DFT results

1. AuEu₂Ge (Fm-3m): SCAN mean density of states in a window of roughly ±0.2 eV centred on EF 2.385 states/eV per atom, Fermi-surface average of vF 1.034 10⁵ m/s, near-EF spin polarization 89.82 %, largest local magnetic moment (spin contribution) 6.546 μ_B
2. antiperovskite Co₄N: DFT-LDA mean density of states in a window of roughly ±0.2 eV centred on EF 1.317 states/eV per atom, near-EF spin polarization -74.81 %, largest local magnetic moment (spin contribution) 1.762 μ_B [expt.: Co4N (Pm-3m): ordered moment = 1.48 μB (film, for Co, 300 K, XMCD)]
3. MoNbAs3 (C2/m): r²SCAN mean density of states in a window of roughly ±0.2 eV centred on EF 0.428 states/eV per atom
4. V3Te2Se4 (Cm), -1% uniaxial strain along [010]: r2SCAN+D3(BJ) mean density of states in a window of roughly ±0.2 eV centred on EF 0.494 states/eV per atom, strain-induced change in total energy 0.836 meV atom⁻¹, longitudinal stress in uniaxial tension (+) or compression (−) -0.966 GPa
5. Ti2ZrSe2Te4 (P3m1), -0.8% biaxial strain in the (0001) plane: r2SCAN+SOC mean density of states in a window of roughly ±0.2 eV centred on EF 0.486 states/eV per atom
6. Mg₃TiZr₂ (P4/mmm): WC mean density of states in a window of roughly ±0.2 eV centred on EF 0.722 states/eV per atom
7. CuPt₅ (P-62m), +5.4% shear, axes [0001] and [1-100]: r²SCAN mean density of states in a window of roughly ±0.2 eV centred on EF 1.556 states/eV per atom, strain-induced change in total energy 4.874 meV atom⁻¹, tangential stress 1.864 GPa
8. CuPt₇ (Fm-3m): N12-SX mean density of states in a window of roughly ±0.2 eV centred on EF 0.686 states/eV per atom
9. NiNbSi (Imma): BEEF-vdW mean density of states in a window of roughly ±0.2 eV centred on EF 0.704 states/eV per atom, ΔE (vs. Pnma phase) 74.98 meV atom⁻¹
10. SnZn₃Ru₄ (I4/mmm): r²SCAN mean density of states in a window of roughly ±0.2 eV centred on EF 1.343 states/eV per atom
11. TaSe₂ (Fmm2), ε_biax = -1% in the (010) plane: optB86b-vdW mean density of states in a window of roughly ±0.2 eV centred on EF 0.807 states/eV per atom, Fermi-surface average of vF 2.633 10⁵ m/s
12. Ni3Pd2Cu (P-3m1), at 3 GPa: WC mean density of states in a window of roughly ±0.2 eV centred on EF 1.469 states/eV per atom, near-EF spin polarization -69.75 %, largest local magnetic moment (spin contribution) 0.795 μ_B
13. Hf₅ScN₄ (C2/m): TM mean density of states in a window of roughly ±0.2 eV centred on EF 0.418 states/eV per atom
14. BiNi₄Ag₄ (I4/mmm), keeping the Ag₄Cd₄Bi lattice: HSE12s mean density of states in a window of roughly ±0.2 eV centred on EF 0.330 states/eV per atom, near-EF spin polarization -1.39 %, largest local magnetic moment (spin contribution) 1.032 μ_B
15. CsCl-type TiNi, at 4 GPa: HSE mean density of states in a window of roughly ±0.2 eV centred on EF 0.695 states/eV per atom, Fermi-surface average of vF 5.795 10⁵ m/s
16. Hf₃SSe₃Te₂ (Cm): mBEEF mean density of states in a window of roughly ±0.2 eV centred on EF 0.071 states/eV per atom